Simulation summary

| compound | space group | case | measured | theory | remark | result |
|---|---|---|---|---|---|---|
| Ga4N2PAs | P3m1, no. 156 | 10% unlike-species pairs, P3m1 ordering | - | r²SCAN | - | V/N 16 Å³/atom |
| RuSr2S4 | I4/mmm, no. 139 | - | - | HSE12 | - | DOS near EF (about ±0.2 eV) 0.209 states/eV per atom |
| ordered Ga0.2Al0.8As | I-4m2, no. 119 | +1% uniaxial deformation along [110] | - | r2SCAN+rVV10 | - | hole effective mass (harmonic mean over directions) 0.256 mₑ |
| Bi4CrTe7 | C2/m, no. 12 | - | - | MS-B86bl | - | net spin moment 0.3 μB per atom |
| Ir5Fe2 | Immm, no. 71 | - | - | MACE-MPA-0 (machine-learned potential) | not the ground state | V/N 14 Å³/atom |
| AlGaSe2 | Cm | - | - | TASK | - | hole effective mass (harmonic mean over directions) 0.590 mₑ |
| In4Pt3Pd | Im-3m, no. 229 | uniaxial ε_[110] = +1.5%, ε⊥ = 0 | - | HISS+SOC | - | DOS near EF (about ±0.2 eV) 0.282 states/eV per atom; energy relative to the unstrained structure 2.846 meV atom⁻¹; uniaxial stress (+ tensile, − compressive) 3.266 GPa |
| ZnIrY2 | P4/mmm, no. 123 | - | - | r2SCAN+rVV10 | doubtful | average electron speed at the Fermi level 5.565 10⁵ m/s |
| Ga3Zn3Cu2 | R32, no. 155 | - | - | HSE | - | V/N 15 Å³/atom |
| C7H8N4S | P21, no. 4 | under 1 GPa pressure | - | TM | - | hole effective mass (harmonic mean over directions) 3.631 mₑ |
| C30H12S4 | P-1 | - | - | SCC-DFTB+LJ (tight binding) | doubtful | conduction-band effective mass 4.51 mₑ |
| Ni5Rh4Ru | P3m1, no. 156 | - | - | GGA-PBEsol | - | density ρ 10.98 g/cc; average distance from each atom to its closest neighbor 2.516 Å; lattice parameter a 2.620 Å; c lattice constant 20.51 Å; Rh-site bond length averaged over the 12 nearest neighbours 2.625 Å |
| Cr2Mo3 | P4/mmm, no. 123 | - | - | mBEEF | - | ΔHf 0.2 eV/atom |
| VZr4C3N2 | R-3m, no. 166 | - | - | SG4 | - | V/N 12 Å³/atom |
| AlSnFe | I4mm, no. 107 | - | - | GGA-PBEsol | - | V/N 15 Å³/atom |
| In6GaN6Sb | R3m | - | - | PET-OMAD-S (machine-learned potential) | - | V/N 17 Å³/atom |
| Ag3Co6Ru | P3m1, no. 156 | uniaxial ε_[1-100] = +3.6%, ε⊥ = 0 | - | GGA-PBEsol | - | net spin moment 0.9 μB per atom |
| CdGe4Se5 | I4/mmm, no. 139 | - | - | GGA-PBEsol | - | ΔHf -0.3 eV/atom |
| scheelite lutetium orthovanadate | - | under biaxial strain of -1.2% in the (110) plane | unstrained LuVO4 (I41/amd): band gap = 3.76 eV (optical absorption) | HSE | - | theoretical energy gap 4.1 eV |
| Pb4ZnS4Se | P1, no. 1 | - | - | PET-OMat-S (machine-learned potential) | - | V/N 27 Å³/atom |
| Ga2Cd3Sr | P6/mmm, no. 191 | - | - | AM05 | - | DOS near EF (about ±0.2 eV) 0.327 states/eV per atom |
| Ti3Te | Pm-3n | - | - | MS-PBEl | - | DOS near EF (about ±0.2 eV) 1.462 states/eV per atom |
| IrPdCoFe3 | P3m1, no. 156 | - | - | PBEsol+DMFT | - | largest local d moment surviving at long times in the paramagnet 2.417 μ_B; largest instantaneous d-shell moment m_inst 2.697 μ_B |
| NbOs3 | Pm-3m | - | - | GGA-PBEsol | doubtful | elastic constant C11 541.1 GPa |